First-principles data

MACE-MPA-0 (machine-learned potential) gives Ir₂GeSi₂ (space group No. 139) a Voigt–Reuss–Hill shear modulus of 49.60 GPa, an E_Hill of 135.3 GPa, a single-crystal elastic constant C11 of 225.1 GPa, a single-crystal elastic constant C12 of 139.1 GPa, a single-crystal elastic constant C13 of 119.9 GPa and a single-crystal elastic constant C33 of 287.6 GPa. MACE-MPA-0 (machine-learned potential) gives Pb₂HfTiO₆ (space group No. 25) (+0.75% uniaxial strain along [010]) an E_strain of 0.413 meV per atom and an applied uniaxial stress (σ > 0 for tension) of 1.269 GPa. DFT-r2SCAN gives YIr2Si2 (space group I4/mmm) (at 3 GPa) a softest optical mode frequency at q = 0 (negative if unstable) of 111.4 1/cm. DFT-PBEsol predicts that SnSi₅C₆ (space group No. 157) has a theoretical band gap of 2.30 eV. DFT-PBEsol gives CuAlO₂ (space group No. 99) a density ρ of 4.849 g cm⁻³, a mean distance to the closest neighbouring atom of 1.935 Å, a cell parameter a of 3.617 Å, a c of 3.206 Å and an average distance from the Al site to its 4 nearest neighbors of 1.810 Å. Measurements on CuAlO2 (delafossite, R-3m) find a density of 5.06 g/cm³. GW (G0W0@PBE) gives marcasite-type RuP₂ (space group No. 58) a theoretical smallest direct gap of 1.387 eV. DFT (LDA) gives a sheet of Bi3SbTe6 (+3.2% biaxial strain in its plane) an EA of 5.18 eV. HSE06@PBE predicts that Mg₅ZnO₆ (space group No. 65) (at 5 GPa) has a theoretical band gap of 4.99 eV. MACE-MPA-0 (machine-learned potential) gives Ga3PAsBi (space group Imm2) a Voigt–Reuss–Hill shear modulus of 25.74 GPa and an E_Hill of 66.96 GPa. WC predicts that AlB₃N₂Sb₂ (space group No. 25) has an average DOS within approximately ±0.2 eV of the Fermi level of 0.110 states/eV per atom. PBE+D3(BJ) gives hcp Ag (space group P63/mmc) (-3.6% biaxial strain in the (0001) plane) a cell volume per atom of 16.2 Å³ per atom. Measurements on unstrained Ag (P63/mmc) find a volume of 17.81 Å³/atom (diffraction). PET-OMAD-S (machine-learned potential) gives Li₂TlBiCl₆ (space group No. 225) a softest optical mode frequency at q = 0 (negative if unstable) of -146.5 1/cm.